Simulation summary

[DFT (r2SCAN)] Mn3PtRu2Sb3 (P3m1) (remark: doubtful: it includes the strain energy of another functional's geometry): ΔHf = -0.27 eV/atom
[DFT (PBEsol)] TaNbN2 (P-6): ΔHf = -1.34 eV/atom
[r²SCAN+D3(BJ)] In2AgLiSe4 (I-4): ΔHf = -0.78 eV/atom
[DFT (PBE)] VTaS5 (Cmmm): ΔHf = -0.46 eV/atom
[PET-OMAD-S (machine-learned potential)] InGa3Te4 (P3m1) (remark: doubtful: it includes the strain energy of another functional's geometry): ΔHf = -0.29 eV/atom
[DFT (PBE)] NaCrMn3O8 (P-1) (remark: doubtful: it includes the strain energy of another functional's geometry): ΔHf = -1.84 eV/atom
[DFT (LDA)] SnMn3 (P63/mmc) (remark: doubtful: it includes the strain energy of another functional's geometry): ΔHf = 0.24 eV/atom
[r²SCAN+rVV10] AgAlTe2O8 (P2/c) (remark: doubtful: it includes the strain energy of another functional's geometry): ΔHf = -1.44 eV/atom
[DFT (LDA)] CaMgCl2Br2 (Cm) (remark: doubtful: it includes the strain energy of another functional's geometry): ΔHf = -2.20 eV/atom
[SevenNet-l3i5 (machine-learned potential)] TaSr2NaS6 (Fm-3m): ΔHf = -1.08 eV/atom
[DFT (PBEsol)] ferroelectric NbLiO3 (R3c) (remark: doubtful: it includes the strain energy of another functional's geometry): ΔHf = -2.70 eV/atom; vs observed: formation enthalpy -1342 kJ/mol (rhombohedral, powder, 298 K, oxide melt solution calorimetry with thermochemical cycle)
[PBE+D3(BJ)] ZnSnN2 (R3m) (remark: doubtful: it includes the strain energy of another functional's geometry): ΔHf = 0.07 eV/atom
[DFT (PBEsol)] TaMoS3Te (P3m1) (remark: doubtful: it includes the strain energy of another functional's geometry): ΔHf = -0.79 eV/atom
[PBE+D3(BJ)] Al3PAs2 (P3m1): ΔHf = -0.46 eV/atom
[DFT (PBEsol)] Ga5CoLu (P4/mmm) (remark: doubtful: it includes the strain energy of another functional's geometry): ΔHf = -0.48 eV/atom
[MS2] WNbS2Se2 (P3m1) (remark: doubtful: it includes the strain energy of another functional's geometry): ΔHf = -0.83 eV/atom